Simulation summary

Stillinger-Weber (force field) gives CdHgZnTe$_{3}$ (No. 1) a cell volume per atom of 31.9 Å3/atom.
vdW-DF2 predicts that Li4PH (I41/a) has a cell volume per atom of 14.6 Å3/atom.
DFT-PBEsol predicts that SrNiO$_{2}$ (No. 63) has a cell volume per atom of 13.6 Å3/atom. Experimentally, SrNiO2 (Cmcm) has a volume of 14.34 Å³/atom (diffraction).
LAK predicts that AgIr3 (Pm-3m) has a cell volume per atom of 15.6 Å3/atom.
DFT (r2SCAN) gives Ca$_{4}$MgPb$_{3}$Ge$_{4}$ (No. 215) a cell volume per atom of 29.1 Å3/atom.
DFT (LDA) gives TiPI (No. 156) a cell volume per atom of 22.2 Å3/atom.
PET-OMat-S (machine-learned potential) predicts that Ni4GeSi3 (Pm) has a cell volume per atom of 12.5 Å3/atom.
non-SCC DFTB (tight binding) predicts that Si$_{5}$C$_{3}$ (No. 8) has a cell volume per atom of 14.6 Å3/atom.
Stillinger-Weber (force field) gives ordered Cd$_{0.5}$Zn$_{0.5}$S (No. 156) a cell volume per atom of 22.2 Å3/atom.
DFT-PBE predicts that rock-salt YN (No. 225) has a cell volume per atom of 14.7 Å3/atom. Experimentally, it has a volume of 14.50 Å³/atom (diffraction).
DFT-PBEsol gives In$_{2}$Te$_{5}$ (No. 87) a cell volume per atom of 32.9 Å3/atom. Measurements on In2Te5 (C2/c) find a volume of 35.19 Å³/atom (diffraction).
r2SCAN+D3(BJ) gives VSnS$_{4}$ (No. 12) a cell volume per atom of 20.5 Å3/atom.
DFT-PBE gives BiSbO$_{4}$ (No. 65) a cell volume per atom of 14.8 Å3/atom. Experiment gives BiSbO4 (C2/c) a volume of 12.86 Å³/atom (293 K, diffraction).
GFN1-xTB (tight binding) gives SnGe (F-43m) a cell volume per atom of 28.3 Å3/atom.
rev-vdW-DF2 predicts that ordered W$_{0.5}$Mo$_{0.5}$Se$_{0.5}$TeS$_{0.5}$ (No. 156) has a cell volume per atom of 22.0 Å3/atom.
SevenNet-l3i5+D3(BJ) (machine-learned potential) predicts that InAlPAs (Cc) has a cell volume per atom of 24.1 Å3/atom.
DFT-PBEsol gives hexagonal-diamond Ge (P63/mmc) a cell volume per atom of 22.8 Å3/atom. Experimentally, Ge (Fd-3m) has a volume of 22.63 Å³/atom (298 K, diffraction).
BLYP predicts that Cd4Te3Se (P-43m) has a cell volume per atom of 35.9 Å3/atom.
Stillinger-Weber (force field) gives ordered Cd$_{0.5}$Hg$_{0.5}$Se$_{0.25}$Te$_{0.75}$ (No. 8) a cell volume per atom of 32.3 Å3/atom.
DFT (LDA) predicts that BaScO$_{2}$F (No. 123) has a cell volume per atom of 13.8 Å3/atom.
GFN1-xTB (tight binding) predicts that Sn2Ge3Si7 (Cm) has a cell volume per atom of 24.0 Å3/atom.
GFN1-xTB (tight binding) predicts that ordered Al$_{0.8}$Ga$_{0.2}$As (No. 8) has a cell volume per atom of 22.1 Å3/atom.
PET-OMat-S (machine-learned potential) gives Si$_{5}$C$_{3}$Sn$_{2}$ (No. 8) a cell volume per atom of 16.3 Å3/atom.
PBE+D3(BJ) gives 3R-WS$_{2}$ a cell volume per atom of 17.4 Å3/atom. Experimentally, it has a volume of 17.74 Å³/atom (diffraction).